Simulation summary

| Formula | Space group | Case | Theory | Remark | Result | lab value |
|---|---|---|---|---|---|---|
| L10 AuCu | P4/mmm | +2% uniaxial strain along [110], other dimensions held | rVV10+SOC | - | electronic DOS in a window of about ±0.2 eV centered on the Fermi energy 0.331 states/eV per atom; mean Fermi velocity ⟨v<sub>F</sub>⟩ 8.934 10⁵ m/s; E<sub>strain</sub> 3.197 meV atom⁻¹; axial stress under uniaxial loading (tensile positive) 3.278 GPa | - |
| AuRb<sub>2</sub>H<sub>5</sub> | I4mm, tetragonal | +3.6% biaxial strain in the (001) plane, other dimensions held | r²SCAN | - | lowest ω<sub>opt</sub>(Γ) (< 0 if imaginary) 57.34 cm⁻¹ | - |
| Mo<sub>3</sub>TiS<sub>4</sub>Te<sub>4</sub> | P3m1, trigonal | +1% uniaxial strain along [11-20] | rVV10 | - | lowest ω<sub>opt</sub>(Γ) (< 0 if imaginary) 13.97 cm⁻¹ | - |
| Al<sub>2</sub>Ga<sub>2</sub>In<sub>3</sub>Sb<sub>7</sub> | I-4m2, tetragonal | - | r²SCAN | - | hole effective mass m<sub>h</sub>* harmonically averaged over directions 0.086 mₑ | - |
| FeTiB<sub>2</sub> | Amm2, orthorhombic | - | RPA@PBEsol | doubtful: it includes the strain energy of another functional's geometry | heat of formation -0.6 eV/atom | - |
| BiIn<sub>2</sub>SbS<sub>4</sub> | P2/m, monoclinic | - | PBEsol | - | heat of formation -0.3 eV/atom | - |
| KFrF<sub>2</sub> | R-3m, rhombohedral | -1.2% biaxial strain in the (0001) plane | HSE06 | - | theoretical direct band gap 7.103 eV | - |
| Nb<sub>4</sub>CN<sub>3</sub> | Cmm2, orthorhombic | - | rev-vdW-DF2 | - | electronic DOS in a window of about ±0.2 eV centered on the Fermi energy 0.413 states/eV per atom | - |
| calcium pyrovanadate | P-1, triclinic | +1.5% uniaxial strain along [010] | BEEF-vdW | - | theoretical direct band gap 2.890 eV | unstrained Ca2V2O7 (P-1): band gap = 2.67 eV (powder, UV-visible absorption edge) |
| Zr<sub>3</sub>SeS<sub>5</sub> | R3, rhombohedral | - | HSE06+D3 | - | lowest ω<sub>opt</sub>(Γ) (< 0 if imaginary) 65.62 cm⁻¹ | - |
| InPd<sub>3</sub> | Pm-3m, cubic | +1.5% biaxial strain in the (111) plane | PBEsol | - | atomic volume 16 A^3/atom | - |
| Li<sub>3</sub>H<sub>2</sub>F | P-3m1, trigonal | - | r²SCAN | - | atomic volume 8 A^3/atom | - |
| InAg<sub>2</sub> | Cm, monoclinic | - | PBEsol | - | lowest ω<sub>opt</sub>(Γ) (< 0 if imaginary) 60.66 cm⁻¹ | - |
| Ti<sub>5</sub>WC<sub>6</sub> | P-6m2, hexagonal | - | HSE06 | - | heat of formation -0.2 eV/atom | - |
| YSrBa<sub>2</sub> | Pmmm, orthorhombic | - | TM | - | electronic DOS in a window of about ±0.2 eV centered on the Fermi energy 1.248 states/eV per atom; mean Fermi velocity ⟨v<sub>F</sub>⟩ 2.436 10⁵ m/s | - |
| AlGa<sub>2</sub>NP<sub>2</sub> | I-4m2, tetragonal | -1.2% biaxial strain in the (001) plane | PBEsol | - | E<sub>strain</sub> 2.658 meV atom⁻¹; avg. in-plane stress (+ = tension) -1.965 GPa | - |
| BaSr2Sb2 | P-3m1 | - | PBEsol | doubtful: two programs disagree under PBEsol | hole effective mass m<sub>h</sub>* harmonically averaged over directions 0.371 mₑ; elastic stiffness c33 15.12 GPa | - |
| MgRh<sub>5</sub> | Cmmm, orthorhombic | - | HSE12 | - | atomic volume 14 A^3/atom | - |
| GaCo<sub>7</sub> | Fm-3m, cubic | - | PBEsol | without LO-TO splitting | ω<sub>max</sub>(Γ) 298 cm⁻¹ | - |
| GaAlP2 | R3m | +1.5% biaxial strain in the (0001) plane, other dimensions held | PET-OMAD-S (machine-learned potential) | without LO-TO splitting | ω<sub>max</sub>(Γ) 414 cm⁻¹ | - |
| Rh<sub>2</sub>Ir | Immm, orthorhombic | - | PBEsol | - | atomic volume 14 A^3/atom | - |
| LiLa<sub>5</sub>S<sub>8</sub> | I-4, tetragonal | - | r²SCAN | - | atomic volume 24 A^3/atom | - |
| tellurium disulfide | C2, monoclinic | +1.2% biaxial strain in the (100) plane | PBEsol on HSE06 bands + spin-orbit coupling | - | isotropic average of the electron mobility at T = 300 K 22.43 cm² V⁻¹ s⁻¹; average electron mobility in the strained plane at 300 K 26.52 cm² V⁻¹ s⁻¹; electron mobility μ<sub>e</sub> normal to the strain plane at 300 K 14.24 cm² V⁻¹ s⁻¹; one-third of the trace of the hole mobility tensor at 300 K 54.44 cm² V⁻¹ s⁻¹; 300 K average hole mobility in the plane of the applied strain 66.70 cm² V⁻¹ s⁻¹; component of the hole mobility tensor normal to the strained plane at 300 K 29.91 cm² V⁻¹ s⁻¹ | - |
| Mo<sub>2</sub>WTaN<sub>4</sub> | Amm2, orthorhombic | - | PET-OMat-S (machine-learned potential) | without LO-TO splitting | ω<sub>max</sub>(Γ) 625 cm⁻¹ | - |
| AgAuCl<sub>6</sub> | P312, trigonal | +1.12% shear strain between [0001] and [1-100] | MACE-MPA-0 (machine-learned potential) | - | E<sub>strain</sub> 0.057 meV atom⁻¹; τ 0.067 GPa | - |
| Pt5Ni | P4/mmm | - | r²SCAN | doubtful | net magnetic moment μ 0.5 μB per atom | - |
| Cd<sub>2</sub>Ge<sub>2</sub>BiAs<sub>3</sub> | C2, monoclinic | - | PBEsol | without LO-TO splitting | ω<sub>max</sub>(Γ) 250 cm⁻¹ | - |
| V<sub>4</sub>Se<sub>4</sub>BrCl<sub>3</sub> | Cm, monoclinic | - | rVV10 | - | G<sub>Hill</sub> 18.84 GPa; polycrystalline Young's modulus (Hill) 47.51 GPa; Γ-point frequency of the computational cell's topmost phonon branch 320.4 cm⁻¹; maximum site-projected spin moment 1.892 μB; Poisson's ratio ν<sub>H</sub> in the Hill approximation 0.261 | - |
| ZnCd<sub>4</sub>Mg<sub>2</sub>S<sub>7</sub> | R3m, rhombohedral | - | PBEsol | - | Debye temperature derived from elastic moduli 254.6 K | - |
| AuC<sub>2</sub>N<sub>3</sub> | Cmcm, orthorhombic | -2.4% biaxial strain in the (001) plane | HSE06+D3 | - | atomic volume 15 A^3/atom | - |
| LuPb | Cmcm | - | PBEsol | - | electronic DOS in a window of about ±0.2 eV centered on the Fermi energy 0.544 states/eV per atom; mean Fermi velocity ⟨v<sub>F</sub>⟩ 5.090 10⁵ m/s | - |
| Zn<sub>6</sub>ZrY | P-6m2, hexagonal | - | HISS+SOC | - | electronic DOS in a window of about ±0.2 eV centered on the Fermi energy 0.370 states/eV per atom | - |